| Crystal | Symmetry | Case | Functional | Result | measured |
|---|---|---|---|---|---|
| AgSn2P2 (silver tin phosphide) | R-3m | - | DFT (r2SCAN) | E_form 0.08 eV/atom | - |
| Cd3(AsO4)2 | R-3m | - | DFT (r2SCAN) | average volume per atom 13.0 Å3/atom | Cd3(AsO4)2 (P21/c): volume 13.91 Å³/atom (diffraction) |
| NaAg2RhF6 (sodium silver rhodium fluoride) | Fm-3m | - | DFT (r2SCAN) | signed distance to the hull of all other phases (positive above) 70 meV atom⁻¹ | - |
| MgSe (magnesium selenide) | P4_2/mnm | - | r2SCANh | E_form -1.48 eV/atom | MgSe (phase not stated): formation enthalpy -65.2 kcal/mol (298 K) |
| ZnSn2F6 | R3 | - | HSE06+D3 | average volume per atom 16.8 Å3/atom | - |
| intermetallic TaRhSn | P6_3/mmc | - | r2SCAN+rVV10 | magnetic moment 0.00 Bohr magnetons per atom | - |
| SrRu2O6 (strontium ruthenium oxide) | P-31m | - | constrained RPA (on PBEsol's bands without spin) | U_cRPA (frontier d bands) 2.8 eV; intra-atomic exchange parameter J_cRPA for the frontier d states 0.23 eV; U_cRPA/W for the frontier d states 1.24; ratio of the intersite electron-transfer energy cost to the hopping-induced orbital broadening 1.48 | - |
| KMnP (potassium manganese phosphide) | P4/nmm | - | DFT-PBE | magnetic moment 0.00 Bohr magnetons per atom | - |
| AgAlSiTe4 | I-4 | - | hybrid DFT (HSE06) | calculated bandgap energy 1.22 eV | - |
| LaOS | I4/mmm | - | DFT-PBE | crystal density 4.97 g/cm^3; cohesive energy E_c 6.07 eV/atom | - |
| Ag3MnV2O8 (silver manganese vanadium oxide) | P-1 | - | r2SCAN+U | magnetic moment 0.00 Bohr magnetons per atom | - |
| Br2Mg2NaP | P-3m1 | gap: G0W0, wavelength: 589, thickness: 500 | r2SCAN+rVV10 with independent particles and G0W0's gap | polarization-dependent absorption edge shift 0.67 eV; absorption coefficient at 589 nm 0.00 per μm; high-frequency dielectric constant ε_∞ in the independent-particle approximation 3.89; Abbe no. 19.7 | - |